Sn$_{6}$Si$_{3}$Ge [Imm2]
functional: DFT (r2SCAN)
volume: 28.9 Å³/atom

cesium thallium copper chloride (CsTlCu$_{2}$Cl$_{4}$) [I222]
functional: MACE-MPA-0+D3(BJ) (machine-learned potential)
volume: 30.5 Å³/atom

TaWMo$_{4}$RuIr [Pmm2]
functional: hybrid DFT (HSE06)
volume: 15.4 Å³/atom

vanadium chromium manganese silicide (VCrMnSi) [F$\bar{4}$3m]
functional: DFT (r2SCAN)
remark: doubtful
volume: 11.8 Å³/atom

Ti$_{4}$C$_{2}$SnPb [P2/m]
functional: DFT (PBEsol)
volume: 15.0 Å³/atom

hafnium tin oxide (Hf$_{3}$SnO$_{8}$) [P$\bar{4}$3m]
functional: DFT (r2SCAN)
remark: doubtful: two programs disagree under PBEsol
volume: 10.9 Å³/atom

Ag-Cu compound Ag$_{5}$Cu$_{4}$ [Fmm2]
functional: DFT (r2SCAN)
volume: 14.8 Å³/atom

La-Au-In compound LaAuIn [Pnma]
functional: DFT (PBEsol)
volume: 24.7 Å³/atom
lab value: LaAuIn (P-62m): volume 24.79 Å³/atom (diffraction)

titanium vanadium oxide (TiV$_{3}$O$_{8}$) [Immm]
functional: SevenNet-l3i5 (machine-learned potential)
volume: 10.4 Å³/atom

Ga-Sn-Bi compound Ga$_{2}$Sn$_{2}$Bi [I4/mmm]
functional: PET-OMat-S (machine-learned potential)
volume: 25.9 Å³/atom

GaSF [P3m1]
functional: HSE06+D3
volume: 19.5 Å³/atom

BaCuO2 [P21/m]
functional: MACE-MPA-0 (machine-learned potential)
volume: 17.0 Å³/atom

Ru4Al3Ge3 [Cmmm]
functional: DFT (r2SCAN)
volume: 13.8 Å³/atom

Re$_{2}$SSe$_{2}$Te [P$\bar{1}$]
functional: HSE06+D3
volume: 21.3 Å³/atom

barium strontium tin sulfide (BaSr$_{4}$SnS$_{6}$) [C2/m]
functional: PET-MAD-S 1.6 (machine-learned potential)
volume: 28.1 Å³/atom

Th$_{2}$NBiO [I$\bar{4}$m2]
functional: OFR2
volume: 21.2 Å³/atom